Ga-III, (110) facet, 9.9 Å thick / DFT (LDA) / WF 4.6 eV; vs expt.: Ga (Cmce): work function = 4.2 eV
SrMgZn, thin (001)-oriented layer, ca. 8 Å thick, in the ordered crystal's own setting, outermost Sr sites occupied by Ba / LDA+U+SOC / WF 2.3 eV
MoSi2-type Au2Al (I4/mmm), (100) surface, 6.7 Å film / vdW-DF-cx / WF 4.3 eV
orthorhombic Ti3S (Cmcm), (010) facet, 9.2 Å thick / WC / WF 3.4 eV
BaNiSb (P213), (001) surface, 13.6 Å film / DFT-PBEsol / WF 3.2 eV
hexagonal Zr2Se (P6_3/mmc), (11-20) facet, 6.9 Å thick / DFT (LDA) / WF 3.4 eV
HfTi2V2N5 (I4/mmm), (110) surface, 8.5 Å film / HISS (remark: doubtful) / WF 2.9 eV
Zr3TiAs4 (P3m1), (11-20) surface, 9.3 Å film / r²SCAN+SOC / WF 4.0 eV
LaYAu4, thin (101)-oriented layer, thickness ≈ 10 Å, Pd substituted for the outermost Au / hybrid DFT (HSE06) / WF 3.8 eV
tetragonal CaY2O2 (I4/mmm), (100) facet, 3.9 Å thick / hybrid DFT (HSE06) / WF 2.7 eV
TiPd8 (I4/mmm), (001) surface, 7.7 Å film / DFT-PBEsol / WF 4.9 eV
Hf3Zn2 (P4/mmm), (101) surface, 6.3 Å film / hybrid DFT (HSE06) / WF 4.1 eV
YFeB (P4/nmm), (100) surface, 7.0 Å film / PBEsol+SOC / WF 3.8 eV
Ti5O2, thin (001)-oriented layer, thickness: approx. 8 Å / DFT-PBEsol / WF 3.1 eV
ZrVTe4 (P2/m), sheet, 1 layer / r²SCAN+D3(BJ) / WF 5.2 eV
orthorhombic Pt2Cu5Ge (Pbam), (100) facet, 10.5 Å thick / DFT (r2SCAN) / WF 4.7 eV
rhombohedral CuSiAsS (R3m), (11-20) facet, 5.6 Å thick / DFT-PBEsol / WF 5.2 eV
tetragonal TaNb2 (I4/mmm), (001) facet, 19.7 Å thick / hybrid DFT (HSE06) / WF 3.6 eV
monoclinic Co2Pt2Cu3 (C2/m), (001) facet, 11.9 Å thick / DFT (r2SCAN) / WF 4.4 eV
orthorhombic BaPtNiAl5 (Imm2), (100) facet, 6.2 Å thick / DFT (r2SCAN) / WF 3.7 eV
Ni3Si4 (C2/m), (010) surface, 9.0 Å film / hybrid DFT (HSE06) / WF 5.0 eV
tetragonal Ru2CoAl3 (P4/mmm), (101) facet, 8.4 Å thick / mTASK (remark: doubtful: the cells may be in different spin or electronic states, so their differences needn't come from the stated change) / WF 3.4 eV
orthorhombic TiPt2 (Immm), (010) facet, 9.4 Å thick / DFT-PBEsol / WF 4.6 eV
LaRhGa (P63/mmc), (11-20) surface, 4.4 Å film / SOGGA / WF 3.0 eV